Crystal & Space group & Case & Functional & Remark & Result & experiment \\
\hline
trigonal InGa$_3$Se$_3$S & P3m1, #156 & neutral sulfur-on-selenium antisite defect (SSe) (site 1 of 3), vs. pure elements, 32 atoms/cell & rVV10 & doubtful: it includes the strain energy of another functional's geometry & ΔE$_f$ -0.4 eV & - \\
tetragonal Fe$_2$As (diiron arsenide) & P4/nmm, #129 & (001) slab, film thickness 11.6 Å & r2SCAN meta-GGA & doubtful & work function 4.3 eV & - \\
tetragonal TiAl (titanium aluminide) & P4/nmm, #129 & - & DFT-LDA & - & near-Fermi-level density of states (DOS, window half-width ≈ 0.2 eV) 0.968 states/eV per atom; mean carrier speed at the Fermi energy 2.477 10⁵ m/s & - \\
monoclinic SnSSe & Cm, #8 & 2D form, number of layers: 2 & HSE06 hybrid DFT & - & calculated E$_g$^dir 1.517 eV & - \\
2H-copper scandium oxide & P6$_3$/mmc, #194 & (11$\bar{2}$0) slab, film thickness 6.4 Å & DFT (PBE) & doubtful: it includes the strain energy of another functional's geometry & surface energy γ 1.1 J/m² & - \\
α-GeSe & Pnma & sheet, 1 layer & DFT-LDA & - & ionisation energy 4.4 eV & GeSe (orthorhombic layered, Pnma): ionisation energy = 5.48 eV (XPS) \\
orthorhombic LiC & Immm, #71 & neutral lithium-on-carbon antisite defect (LiC), calculated in a cell of 32 atoms & DFT (PBE) & - & calculated maximum gap around the Fermi energy 1.255 eV; calculated energy gap between occupied and unoccupied states 0.308 eV & - \\
hexagonal-diamond germanium & - & (10$\bar{1}$0) slab, hydrogen-terminated film, 13.9 Å thick & SCAN & - & ionisation energy 4.4 eV & - \\
rhombohedral C (carbon) & R$\bar{3}$m, #166 & 2D form, number of layers: 5 & rev-vdW-DF2 & - & ⟨d$_{NN}$⟩ 1.424 Å; height difference Δz between the highest and lowest atoms 13.60 Å; average layer spacing d$_{avg}$ 3.400 Å & - \\
GaAlP$_2$ & - & (11$\bar{2}$0) surface slab, ≈8-Å-thick layer, film plane {110} in the underlying cubic frame & vdW-DF & - & ionisation energy 5.6 eV & - \\
YScAs2 & P4/mmm & (110) surface, 5.6 Å film & DFT (PBEsol) & - & ⟨d$_{NN}$⟩ 2.731 Å; slab thickness d between the centres of the outermost atoms 3.085 Å; closest atom–atom distance 2.658 Å & - \\
orthorhombic Ti$_4$CN$_3$ & Pmmm, #47 & neutral carbon-on-nitrogen antisite defect (CN) (site 1 of 2), vs. pure elements, 32 atoms/cell & PET-OMAD-S (machine-learned potential) & - & ΔE$_f$ 1.9 eV & - \\
rhombohedral YSc$_3$InN$_5$ & R3m, #160 & sulfur incorporated on the nitrogen sublattice (SN) (site 5 of 5), 1 out of 20 & DFT-LDA & doubtful: it includes the strain energy of another functional's geometry & ΔE$_{sub}$ 1.1 eV & - \\
monoclinic Ba$_2$SrSi$_6$ & C2/m, #12 & (010) slab, film thickness 4.0 Å & r2SCAN+D4+SOC & doubtful: it includes the strain energy of another functional's geometry & surface energy γ 0.7 J/m² & - \\
rock-salt titanium mononitride & - & (001) slab, film thickness 6.4 Å & DFT (PBE) & - & work function 2.9 eV & TiN (Fm-3m): work function = 4.5 eV \\
rock-salt lead(II) telluride & Fm$\bar{3}$m, #225 & - & HSE06 hybrid DFT & - & calculated maximum gap around the Fermi energy 1.099 eV; calculated energy gap between occupied and unoccupied states 1.099 eV & band gap = 0.31 eV (direct) \\
1T-nickel ditelluride & - & - & DFT (PBEsol) & - & lattice parameter a 3.828 Å; length of lattice vector c 5.149 Å; ρ 7.979 g/cm³; ⟨d$_{NN}$⟩ 2.564 Å; closest atom–atom distance 2.564 Å & a = 3.861, c = 5.297 Å (CdI2 type), density = 7.73 g/cm³ (CdI2 type) \\
monoclinic GeSi$_2$N$_4$ & Pm, #6 & - & MACE-MPA-0 (machine-learned potential) & - & E$_f$ -0.8 eV/atom & - \\
monoclinic Nb$_2$AsP & Cm, #8 & - & DFT (PBE) & - & near-Fermi-level density of states (DOS, window half-width ≈ 0.4 eV) 0.297 states/eV per atom & - \\
Y3ScIn4Al4N12 & P3m1 & - & r2SCAN meta-GGA & - & E$_f$ -0.9 eV/atom & - \\
monoclinic Pt$_4$GeSi & C2/m, #12 & neutral platinum-on-germanium antisite defect (PtGe), calculated in a cell of 24 atoms & DFT (PBEsol) & - & average outward breathing displacement of the defect's nearest neighbours 0.069 Å; displacement d$_{max}$ of the most displaced host atom 0.318 Å & - \\
CaMg$_2$ & - & (10$\bar{1}$0) surface slab, approx. thickness 11 Å, Ba instead of the outermost Ca & DFT (PBE) & - & work function 2.5 eV & - \\
tetragonal NaLaHfZrO$_6$ & I$\bar{4}$, #82 & - & MACE-MPA-0 (machine-learned potential) & - & V/N 14 Å^3/atom & - \\
wurtzite cadmium sulphide & - & - & mBJ & - & calculated maximum gap around the Fermi energy 2.693 eV; calculated energy gap between occupied and unoccupied states 2.693 eV & band gap = 2.42 eV (hexagonal) \\
cubic Al$_4$AsP$_3$ & P$\bar{4}$3m, #215 & - & RPBE & - & H$_V$ (empirical estimate) 6.816 GPa; longitudinal acoustic velocity (polycrystalline average) 7.193 km s⁻¹; v$_t$ (polycrystal) 4.155 km s⁻¹; Debye temperature (elastic) 490.9 K & - \\
L11 PtPd & - & (11$\bar{2}$0) slab, film thickness 6.9 Å & PET-OMAD-S (machine-learned potential) & - & surface energy γ 2.0 J/m² & - \\
w-BN & P63mc & - & HSE06@PBE & - & calculated band gap 6.6 eV & BN (phase not stated): band gap = 6.4 eV (300 K, indirect) \\
InAlAsSb & P3m1 & (11-20) surface, 4.3 Å film & DFT-LDA & - & conduction band minimum below the vacuum level 3.8 eV & - \\
trigonal PbSi$_5$C$_6$ & P31m, #157 & (10$\bar{1}$0) slab, film thickness 14.4 Å & DFT (PBE) & - & conduction band minimum below the vacuum level 4.3 eV & - \\
trigonal PtPBr & P3m1, #156 & - & r2SCAN+D3(BJ) & - & near-Fermi-level density of states (DOS, window half-width ≈ 0.4 eV) 0.086 states/eV per atom & - \\
tetragonal Y$_2$BiO$_2$ & I4/mmm, #139 & neutral carbon interstitial (C$_\text{i}$), -0.75% biaxial strain in the (001) plane of the ordered structure, 25-atom supercell & DFT (PBEsol) & - & near-Fermi-level density of states (DOS, window half-width ≈ 0.4 eV) 0.240 states/eV per atom & - \\
GeSi3 & P3m1 & (11-20) surface, 7.7 Å film, hydrogen-capped & PBE0@PBE & - & calculated E$_g$^dir 3.319 eV & - \\